* magnesium antimonate (P4₂/mnm): PBE volume 12 Å³ per atom; vs experimental value: volume = 10.97 Å³/atom (diffraction)
* AgCsSiCl₆ (P-1): r²SCAN+rVV10 calculated least direct gap 3.20 eV
* OsBiSr₂O₆ (C2/m): r2SCAN density 7.70 g/cm³, energy above competing phases 25 meV/atom, cohesive energy 5.14 eV/atom
* iron monosilicide (I-4m2): r2SCAN magnetic moment 0.0 μB per atom; vs experimental value: FeSi (phase not stated): saturation moment per atom = 0.1 μB (5 K, disordered alloy, per Fe atom, magnetisation measurements)
* sodium ferrate(VI) (Cmcm): PBE largest atomic moment 1.15 μB, magnetisation 0.00 T, lead of parallel spins over the best other order -11 meV per magnetic atom
* sodium manganate(VII) (Imma): r2SCAN calculated least direct gap 2.09 eV
* cesium strontium trifluoride (Fd-3m): r2SCAN volume 24 Å³ per atom
* Al₈Fe₄Yb (I4/mmm): PBEsol energy to lift an f electron into the empty bands, in the Hubbard-I limit 5.5 eV
* VLiSi₂O₆ (Pbcn): r²SCAN+U formation energy -2.9 eV per atom
* WGdRa₂O₆ (I4/mmm): r²SCAN+U calculated band gap 0.9 eV
* RbAgAl2S4 (I-4): r²SCAN+rVV10 formation energy -1.1 eV per atom
* LiB12C2 (Pm): r2SCAN density of B p states at the Fermi level 0.175 per eV per atom of any kind